| Crystal | Space group | Case | Functional | Remark | Result | experimental value |
|---|---|---|---|---|---|---|
| cubic GaN | - | pressurized to 4 GPa | r2SCAN | - | mean lattice thermal conductivity at 300 K 248.5 W/(m K); mean lattice thermal conductivity at 300 K with a single isotope of each element 353.0 W/(m K) | GaN (phase not stated) at ambient pressure: thermal conductivity = 2.1 W/(cm K) (298 K, high-quality single crystal) |
| In2AlN3 (indium aluminum nitride) | P-3m1, no. 164 | - | PET-OMat-S (machine-learned potential) | - | mean lattice thermal conductivity at 300 K 4.859 W/(m K); lattice thermal conductivity across the c axis at 300 K 4.651 W/(m K); lattice thermal conductivity along the c axis at 300 K 5.275 W/(m K); mean lattice thermal conductivity at 300 K with a single isotope of each element 4.861 W/(m K) | - |
| Mg2SeS | P4/mmm, no. 123 | 3:3 superlattice | PET-OMat-S (machine-learned potential) | - | mean lattice thermal conductivity at 300 K 5.145 W/(m K); lattice thermal conductivity across the c axis at 300 K 5.427 W/(m K); lattice thermal conductivity along the c axis at 300 K 4.579 W/(m K); mean lattice thermal conductivity at 300 K with a single isotope of each element 5.240 W/(m K) | - |
| Al3AsSb2 | P3m1 | -2.4% biaxial strain in the (0001) plane | PET-MAD-S 1.6 (machine-learned potential) | - | mean lattice thermal conductivity at 300 K 30.93 W/(m K); lattice thermal conductivity across the c axis at 300 K 32.67 W/(m K); lattice thermal conductivity along the c axis at 300 K 27.46 W/(m K); mean lattice thermal conductivity at 300 K with a single isotope of each element 31.40 W/(m K) | - |
| MgZnO2 (magnesium zinc oxide) | C2/m, no. 12 | pressurized to 10 GPa | r2SCAN | - | mean lattice thermal conductivity at 300 K 14.94 W/(m K); mean lattice thermal conductivity at 300 K with a single isotope of each element 15.33 W/(m K) | - |
| Mg2CdO3 (magnesium cadmium oxide) | P4/nmm, no. 129 | - | PET-OMat-S (machine-learned potential) | - | mean lattice thermal conductivity at 300 K 4.477 W/(m K); lattice thermal conductivity across the c axis at 300 K 4.935 W/(m K); lattice thermal conductivity along the c axis at 300 K 3.560 W/(m K); mean lattice thermal conductivity at 300 K with a single isotope of each element 4.519 W/(m K) | - |
| Bi2O2Se | I4/mmm, no. 139 | - | PET-MAD-S 1.6 (machine-learned potential) | - | mean lattice thermal conductivity at 300 K 2.108 W/(m K); lattice thermal conductivity across the c axis at 300 K 2.554 W/(m K); lattice thermal conductivity along the c axis at 300 K 1.216 W/(m K); mean lattice thermal conductivity at 300 K with a single isotope of each element 2.118 W/(m K) | thermal conductivity = 1 W/(m K) (polycrystal, 295 K, measured total), thermal conductivity = 1.74 W/(m K) (single crystal, in the basal plane, 300 K, frequency-domain thermoreflectance), thermal conductivity = 0.92 W/(m K) (single crystal, along c, 300 K, frequency-domain thermoreflectance) |
| Cd4TeS3 | P-43m, no. 215 | - | r2SCAN | - | mean lattice thermal conductivity at 300 K 5.980 W/(m K); mean lattice thermal conductivity at 300 K with a single isotope of each element 6.108 W/(m K) | - |
| LiYPdSn | F-43m | - | r2SCAN | - | mean lattice thermal conductivity at 300 K 4.554 W/(m K); mean lattice thermal conductivity at 300 K with a single isotope of each element 4.783 W/(m K) | - |
| Cd2SO | P-4m2, no. 115 | - | PET-OMat-S (machine-learned potential) | - | mean lattice thermal conductivity at 300 K 6.991 W/(m K); lattice thermal conductivity across the c axis at 300 K 8.081 W/(m K); lattice thermal conductivity along the c axis at 300 K 4.812 W/(m K); mean lattice thermal conductivity at 300 K with a single isotope of each element 7.168 W/(m K) | - |
| CaCdC2N4 | R-3m, no. 166 | 1:1 superlattice | PBEsol | doubtful: two programs disagree under PBEsol | mean lattice thermal conductivity at 300 K 5.181 W/(m K); lattice thermal conductivity across the c axis at 300 K 5.450 W/(m K); mean lattice thermal conductivity at 300 K with a single isotope of each element 5.211 W/(m K) | - |
| Mg5Zn2O7 (magnesium zinc oxide) | I4/mmm, no. 139 | - | r2SCAN | - | mean lattice thermal conductivity at 300 K 18.80 W/(m K); lattice thermal conductivity across the c axis at 300 K 21.43 W/(m K); mean lattice thermal conductivity at 300 K with a single isotope of each element 19.39 W/(m K) | - |